tetragonal Li2PbGeS4 (I-42m, #121) by vdW-DF2 -> calculated bandgap energy 1.96 eV [measured: band gap 2.41 eV (tetragonal)]
orthorhombic Ba2In2Se5 (Pbca, #61) by B3LYP -> calculated bandgap energy 2.55 eV
cubic CrN by B3LYP -> calculated bandgap energy 1.70 eV
malayaite (CaSnSiO5) by HSE06+D3 -> calculated bandgap energy 5.55 eV
cubic NdN (Fm-3m, #225), on the r2SCAN structure by HISS (remark: 4f levels left out) -> calculated bandgap energy 1.03 eV
trigonal Mn2ZnAs2 (P-3m1, #164) by r2SCAN0 -> calculated bandgap energy 2.02 eV
ScAlO3 perovskite (Pnma) by revTPSS -> calculated bandgap energy 4.79 eV
orthorhombic Ba2SiO4 (Pnma), on the r2SCAN structure by G₀W₀@r2SCAN, plus r2SCAN's shift by spin-orbit coupling -> calculated bandgap energy 7.47 eV
chalcopyrite AgFeSe2 (I-42d, #122) by revPBE -> calculated bandgap energy 0.20 eV [measured: band gap 0.23 eV (chalcopyrite)]
rhombohedral Na2Mg(CO3)2 (R-3, #148) by B3LYP -> calculated bandgap energy 6.82 eV
Ba5In4Te4S7 (Imm2) by MS2 -> calculated bandgap energy 1.56 eV [measured: band gap 2.13 eV (optical absorption edge)]
spinel CdCr2Se4 (Fd-3m, #227) by B3LYP -> calculated bandgap energy 1.60 eV [measured: band gap 1.3 eV (300 K)]